Calculated properties

Formula	Space group	Theory	Remark	Result	measured
CrHBr4	C2/c, no. 15	r2SCAN+U+rVV10	-	net moment 0.50 μB/atom	-
KScF4	C2/m	r2SCAN	-	mean electron mass 4.20 m_e	-
RbCa(NH2)3	C2/c, no. 15	r2SCAN	-	mean Bader basin volume (Rb) 27.2 Å³; mean Bader basin volume (Ca) 12.6 Å³; mean Bader basin volume (N) 19.4 Å³; mean Bader basin volume (H) 5.2 Å³	-
Sr3Ti2MoO9	C2/m, no. 12	r2SCAN+U	-	bulk modulus 184 GPa	-
Nb2Mn5AlB2	P4/mbm, no. 127	r2SCAN	-	electrons per atom (filled shells, Nb 4d) 4.2; band centre from the Fermi level (filled shells, Nb 4d) -2.83 eV; electrons per atom (filled shells, Mn 3d) 5.8; band centre from the Fermi level (filled shells, Mn 3d) -2.43 eV; electrons per atom (filled shells, Al 3p) 2.5; band centre from the Fermi level (filled shells, Al 3p) -3.43 eV	-
Ca2Au3Zn	Cm	r2SCAN	metallic, and in good metals electrons carry most of the heat	bulk over shear modulus 3.24; longitudinal sound speed 3.27 km/s; transverse sound speed 1.53 km/s; mean sound speed 1.72 km/s; Debye temperature 184 K; minimum lattice thermal conductivity 0.45 W/(m K)	-
US4I	P-1, no. 2	r2SCAN+rVV10	-	electrons per atom (filled shells, U 6d) 2.6; electrons per atom (filled shells, U 5f) 2.9; band centre from the Fermi level (filled shells, U 5f) -1.59 eV; electrons per atom (filled shells, S 3p) 4.1; band centre from the Fermi level (filled shells, S 3p) -3.90 eV; electrons per atom (filled shells, I 5p) 5.2	-
double perovskite Ba2NiOsO6	-	r2SCAN+U	-	mean Bader basin volume (Ba) 20.7 Å³; mean Bader basin volume (Ni) 8.7 Å³; mean Bader basin volume (Os) 9.8 Å³; mean Bader basin volume (O) 11.8 Å³	-
Sr2Pd6Ge	P-3m1	r2SCAN	-	reflectance (450 nm) 47 %; reflectance (550 nm) 52 %; reflectance (633 nm) 54 %; reflectance (650 nm) 53 %	-
Sr3Ni2Sn3	C2/m	r2SCAN	-	mean Bader basin volume (Sr) 20.9 Å³; mean Bader basin volume (Ni) 19.7 Å³; mean Bader basin volume (Sn) 38.4 Å³	-
CrNiIr2	Pmmm	r2SCAN	-	shear modulus 149 GPa; Young's modulus 374 GPa; Poisson ratio 0.25; density 15.9 g/cm³; hydrostatic bulk modulus 253 GPa; universal anisotropy index 0.54	-
iron(II) thiocyanate	C2/m, no. 12	HSE06	-	theoretical band gap 2.92 eV	band gap = 3.2 eV (powder, diffuse reflectance)